In₂GaP₃ (I-4m2, #119)
functional: HSE06
calculated band-gap energy: 1.5 eV

AlN (Fm-3m), -0.8% biaxial strain in the (111) plane
functional: PBE+D4
remark: without LO-TO splitting
maximum zone-center phonon frequency (no LO-TO splitting): 497 cm-1
observed: AlN (F-43m): highest zone-centre phonon 646 cm⁻¹ (film, infrared spectroscopic ellipsometry)

CoPt2Ni (Pmmm), +1.5% biaxial strain in the (100) plane
functional: revPBE
net magnetization: 0.8 μ_B/atom

VNbAs₂Cl₂ (P2/m, #10), biaxial ε_∥ = +2%, (010) plane
functional: r2SCAN
net magnetization: 0.0 μ_B/atom

Hf2ZrTiO8 (Pmm2)
functional: PBEsol
enthalpy of formation: -3.4 eV atom⁻¹

LaPbAlNbO6 (F-43m)
functional: rSCAN
DOS near E_F (about ±0.2 eV): 0.534 states/eV per atom

ScPbPBr2 (P-6m2)
functional: r2SCAN+rVV10
enthalpy of formation: -0.9 eV atom⁻¹

In₃Na₅O₄ (Pmm2, #25), -0.5% strain applied along the [010] axis
functional: r2SCAN
remark: doubtful
DOS near E_F (about ±0.4 eV): 0.114 states/eV per atom

BiNbO4 (Cmmm)
functional: PET-OMat-S (machine-learned potential)
atomic volume: 15 Å³ per atom
observed: BiNbO4 (P-1): volume 13.55 Å³/atom (diffraction)

AgCuAl (Imm2), +3% uniaxial strain along [001]
functional: r2SCAN
DOS near E_F (about ±0.2 eV): 0.228 states/eV per atom
mean magnitude of the group velocity on the Fermi surface: 11.50 10⁵ m/s

SnGeSi₂O₈ (Pmmm, #47), +1% strain applied along the [010] axis
functional: revPBE+D3(BJ)
CBM effective mass: 0.28 mₑ

Cd₂HgTe₃ (I-4m2, #119), biaxial ε_∥ = -0.8%, (001) plane
functional: PET-OMAD-S (machine-learned potential)
remark: without LO-TO splitting
maximum zone-center phonon frequency (no LO-TO splitting): 149 cm-1

ordered CrSe₀.₅Te₀.₅ (Amm2, #38), (100) biaxial strain, ε_∥ = -2.25%, ε_⊥ = 0
functional: LDA
DOS near E_F (about ±0.4 eV): 0.685 states/eV per atom
maximum spin magnetic moment on a single atom: 3.518 Bohr magnetons

TiTaN₂ (P4/mmm, #123), biaxial ε_∥ = +2%, (001) plane
functional: AM05
atomic volume: 10 Å³ per atom

NaPb (P4/mmm, #123)
functional: r2SCAN
lowest Γ-point phonon frequency excluding acoustic modes (imaginary reported as negative): 107.9 cm-1

CoAg (P4/mmm, #123)
functional: SCAN
calculated band-gap energy: 0.0 eV

Pb₄SSeTe₂ (Pmm2, #25), biaxial ε_∥ = -1.6%, (010) plane
functional: r2SCAN
remark: doubtful
orientationally averaged effective hole mass (harmonic average): 0.112 mₑ

PZT 50/50 (P4mm, #99)
functional: GW (G₀W₀@PBEsol)
calculated smallest valence-to-conduction band gap at the same k-point: 3.611 eV

SrPbZr₂O₆ (I4mm, #107), fixed SrPbTi₂O₆ cell
functional: PBE
average distance from each atom to its closest neighbor: 2.087 Å
average nearest-neighbor distance at the 5-coordinate Zr site: 1.986 Å

GaBSb2 (P3m1)
functional: PET-OMat-S (machine-learned potential)
enthalpy of formation: 0.3 eV atom⁻¹

AlRh (C2/m, #12)
functional: PBE
enthalpy of formation: -0.9 eV atom⁻¹
observed: AlRh (Pm-3m): formation enthalpy -212.7 kJ/mol (powder, direct synthesis calorimetry)

ScCoSi (Pnma, #62), -2.25% strain applied along the [100] axis
functional: PBEsol
calculated band-gap energy: 0.0 eV

Ga₄AlAs₄Sb (Imm2, #44), -1.2% strain applied along the [001] axis
functional: PBE+D4
calculated band-gap energy: 0.4 eV

Al₂GaSb₂As (P3m1, #156)
functional: PET-OMat-S (machine-learned potential)
c44: 26.71 GPa
Hill-averaged Poisson ratio: 0.254
empirical-model Hv: 4.491 GPa
longitudinal acoustic velocity (polycrystalline average): 4.554 km s⁻¹
shear sound speed (polycrystalline): 2.616 km s⁻¹
θ_D from elastic constants: 284.3 K